Within SevenNet-l3i5 (machine-learned potential), Si4GeC2Sn (Pm) (Pm order with 71% unlike pairs) is found to have a mean atomic volume of 16.5 Å^3/atom.
Within PET-OMAD-S (machine-learned potential), Si3GeSn2 (Imm2) (+1.5% biaxial strain in the (001) plane, other dimensions held) is found to have an elastic strain energy of 4.765 meV per atom and a mean in-plane stress (negative in compression) of 1.986 GPa.
Within PW91, a 2D sheet of zinc thioaluminate (remark: doubtful) is found to have a work function Φ of 6.58 eV.
Within PBEsol, Pb3 Te7 Zr2 (I4/mmm) (remark: doubtful) is found to have a cell parameter along the c axis of 25.82 Å.
ordered Hf0.25Ti0.75O2 (Cm) (+3.6% biaxial strain in (001), no Poisson relaxation) was studied in PBEsol, where its average nearest-neighbor distance equals 1.883 Å, its shortest O nearest-neighbour distance equals 1.745 Å and its maximum first-shell O–neighbour separation r_max equals 2.510 Å.
Within SevenNet-l3i5 (machine-learned potential), N2 Pd1 Ti1 (P63/mmc) (remark: doubtful: it relaxed to a cell whose proportions differ from the given one's by over 8%) is found to have an enthalpy of formation of -0.24 eV/atom.
Within LDA, ordered Ba0.5Sr0.5TeO3 (Pm) (biaxial ε∥ = +1%, (001) plane) is found to have a mean atomic volume of 16.8 Å^3/atom.
Within MACE-MPA-0 (machine-learned potential), ordered Mg0.5Zn0.5Ga2O4 (F-43m) is found to have a mean atomic volume of 10.8 Å^3/atom.
ordered Ba0.5Sr0.5TiO3 (P4/mmm) (biaxial ε∥ = +3.6%, (110) plane) was studied in r2SCAN+rVV10, where its calculated min. direct gap equals 2.151 eV. In experiments on Ba0.5Sr0.5TiO3 (alloy, Pm-3m), the smallest direct gap is 3.96 eV (film, optical transmittance).
Within PBEsol, Al2 Cu1 (P-3m1) (+1.5% axial strain in the [1-100] direction) is found to have a mean atomic volume of 14.5 Å^3/atom. When unstrained Al2 Cu1 (I4/mcm) is measured, the volume is 14.96 Å³/atom (diffraction).
Within PBE, Mg1 S4 Ti2 (Fd-3m) (at 9 GPa) is found to have a density of states N(E) averaged over approximately EF ± 0.4 eV of 0.637 states/eV per atom.
Within LDA, N4 Si2 Zr1 (Pm) is found to have a calculated min. direct gap of 2.174 eV.